DFT results

1. zirconium carbosulfide MAX phase (space group P6<sub>3</sub>/mmc, hexagonal): PET-OMAD-S (machine-learned potential) volume 15 Å³ per atom [observed: volume = 15.12 Å³/atom (diffraction)]
2. high tridymite (silicon dioxide): PBE+D3(BJ) volume 17 Å³ per atom [observed: volume = 15.23 Å³/atom (diffraction)]
3. orthorhombic TiVSi<sub>4</sub> (space group Amm2, orthorhombic), -3% [001] uniaxial strain: PET-OMat-S (machine-learned potential) volume 13 Å³ per atom
4. tetragonal K<sub>2</sub>Mg<sub>5</sub>Sn<sub>3</sub> (space group I4/mmm, tetragonal): DFT (PBEsol) volume 28 Å³ per atom
5. paraelectric lithium tantalate, +2% [0001] uniaxial strain: CHGNet 0.3.0 (machine-learned potential) volume 11 Å³ per atom [observed: unstrained LiTaO3 (R3c): volume = 10.57 Å³/atom (293 K, diffraction)]
6. diamond cubic silicon (space group Fd-3m, cubic): CHGNet 0.3.0 (machine-learned potential) volume 20 Å³ per atom [observed: volume = 20.02 Å³/atom (diffraction)]
7. monoclinic Ge<sub>3</sub>Si (space group Cm, monoclinic), biaxially strained by +3% in the (001) plane: GFN1-xTB (tight binding) volume 25 Å³ per atom
8. tetragonal V<sub>2</sub>AlO<sub>4</sub> (space group I4<sub>1</sub>/amd, tetragonal), biaxially strained by -1% in the (001) plane: DFT (PBE) volume 10 Å³ per atom [observed: unstrained V2AlO4 (Fd-3m): volume = 9.82 Å³/atom (diffraction)]
9. monoclinic TiTa<sub>2</sub>NbC<sub>4</sub> (space group Cm, monoclinic), biaxially strained by +3% in the (010) plane: DFT (PBEsol) volume 11 Å³ per atom
10. GaVO4 (space group Pmc21), -1% biaxial strain in the (001) plane: PET-MAD-S 1.6 (machine-learned potential) volume 11 Å³ per atom
11. Ni (space group Fm-3m): DFT (r2SCAN) volume 11 Å³ per atom [observed: volume = 10.94 Å³/atom (293 K, diffraction)]
12. triclinic HfZr<sub>3</sub>O<sub>8</sub> (space group P1, triclinic): MACE-MPA-0 (machine-learned potential) volume 12 Å³ per atom
13. diamond-cubic germanium: SevenNet-l3i5 (machine-learned potential) volume 24 Å³ per atom [observed: volume = 22.63 Å³/atom (diffraction)]
14. orthorhombic AgCuAl<sub>2</sub> (space group Pmm2, orthorhombic): MACE-MPA-0 (machine-learned potential) volume 15 Å³ per atom
15. rhombohedral Hg<sub>6</sub>ZnSeTe<sub>6</sub> (space group R3m, rhombohedral), biaxially strained by +1% in the (0001) plane: Stillinger-Weber (force field) volume 32 Å³ per atom
16. monoclinic Au<sub>3</sub>In<sub>2</sub>Sn<sub>3</sub> (space group Pm, monoclinic), biaxially strained by -1.2% in the (010) plane: DFT (PBE) volume 25 Å³ per atom